Simulation summary

Ti₂CdPb (Pmmm), -0.75% biaxial strain in the (001) plane | PET-OMAD-S (machine-learned potential) | atomic volume: 18.8 A^3/atom
ordered In₀.₇₅Ga₀.₂₅P (P-43m), +2.4% biaxial strain in the (111) plane, other dimensions held | DFT (PBE) | average nearest-neighbor distance ⟨dNN⟩: 2.509 Å | minimum first-shell distance around In: 2.591 Å | largest In–ligand distance in the first coordination shell: 2.616 Å
SrCu₂O₃ (Cmmm), -1.2% biaxial strain in the (010) plane | DFT (PBEsol) | atomic volume: 12.9 A^3/atom
PbTiSb₂ (R3m), -3.6% uniaxial strain along [0001] | DFT (PBE) | atomic volume: 36.2 A^3/atom
α-quartz SiO₂ | r2SCAN meta-GGA | total energy with respect to the C2221 structure: -8.56 meV/atom
AgNi₂Al (F-43m), at 12 GPa | LAK | density of states within about 0.2 eV of the Fermi energy: 0.549 states/eV per atom | mean carrier speed at the Fermi energy: 5.905 10⁵ m/s
α-GaPO4 (P3121), +3.6% biaxial strain in the (0001) plane | DFT-LDA | relative change in the (0001) interplanar spacing: -1.724 %
ScCu₃In₂O₆ (C2/m), +0.5% uniaxial strain along [010] | DFT (PBEsol) | me*: 0.54 mₑ
ordered Zr₀.₄Ti₀.₆N (I4/mmm), +1.5% biaxial strain in the (001) plane, other dimensions held | revPBE | computed band gap: 0.00 eV
BiSbTe3 (C2/m), C2/m order with 67% unlike pairs | MACE-MPA-0+D3(BJ) (machine-learned potential) | relative energy vs. the C2/m ordering with 56% heteroatomic pairs: 0.229 meV/atom
ordered In₀.₈Al₀.₂P (Imm2) | MACE-MPA-0 (machine-learned potential) | atomic volume: 25.4 A^3/atom
LaNbO₄ (P-4m2), on the lattice of LuNbO4 | HSE06@PBE | computed lowest direct band-gap energy E_dir: 2.849 eV; vs lab value: unstrained LaNbO4 (monoclinic fergusonite, C2/c): band gap = 4.35 eV (powder, UV-vis diffuse reflectance)